DFT results

At the r2SCANh level, barium vanadium oxide (BaV4O9) (#13) shows an E_form of -2.9 eV per atom. At the DFT-PBEsol level, the Ti-Al compound Ti3Al (#194) shows an E_form of -0.3 eV per atom. Experimentally, it has a formation enthalpy of -100 kJ/mol. According to DFT-r2SCAN, calcium zinc oxide (Ca3ZnO) (#74) has an E_form of -1.3 eV per atom. According to DFT-r2SCAN, the Pu-Zn-Ga compound Pu2ZnGa3 (#194) has an E_form of -0.5 eV per atom. At the r2SCANh level, Hg2Ge2AsP3 (C2) shows an E_form of 0.0 eV per atom. At the DFT-r2SCAN level, lutetium selenide (Lu2Se3) (#70) shows an E_form of -2.1 eV per atom. According to r2SCAN+rVV10, AgTa2Te4 (Pm) has an E_form of -0.3 eV per atom. At the DFT-r2SCAN level, dysprosium aluminum sulfide (Dy4AlS2) (#63) shows an E_form of -1.5 eV per atom. At the DFT-r2SCAN level, BaRhSn (P21/c) shows an E_form of -0.7 eV per atom. According to DFT-r2SCAN, calcium lutetium oxide (CaLu2O4) (#62) has an E_form of -3.6 eV per atom. According to DFT-r2SCAN, Mg8Ga (I4/mmm) has an E_form of 0.0 eV per atom. According to DFT-r2SCAN, holmium copper sulfide (Ho5CuS4) (#12) has an E_form of -1.9 eV per atom. At the r2SCANh level, Pb3Mg3(TeO6)(PO4)2 (P321) shows an E_form of -2.2 eV per atom. According to DFT-r2SCAN, Rh2TaGa (I4/mmm) has an E_form of -0.7 eV per atom. At the DFT-r2SCAN level, the Ti-Fe-Ni compound TiFeNi6 (#123) shows an E_form of -0.3 eV per atom. At the r2SCAN+U level, NiPt3O6 (Cmmm) shows an E_form of -0.8 eV per atom. According to r2SCAN+rVV10, LaCuOTe (P4/nmm) has an E_form of -2.1 eV per atom. According to DFT-r2SCAN, TaMn3 (Fm-3m) has an E_form of 0.1 eV per atom. At the DFT-HSE06 level, spinel CdIn2O4 (Fd-3m) shows an E_form of -1.5 eV per atom. According to DFT-PBEsol, titanium zinc oxide (Ti3ZnO) (#221) has an E_form of -1.2 eV per atom. According to DFT-PBEsol, Nb4CoSi (P4/mcc) has an E_form of -0.4 eV per atom. At the DFT-r2SCAN level, magnesium gold fluoride (MgAuF5) (#15) shows an E_form of -2.3 eV per atom. According to DFT-r2SCAN, lithium calcium arsenide (LiCaAs) (#62) has an E_form of -1.2 eV per atom. At the r2SCAN+rVV10 level, Sc4GeTe3 (#160) shows an E_form of -1.3 eV per atom.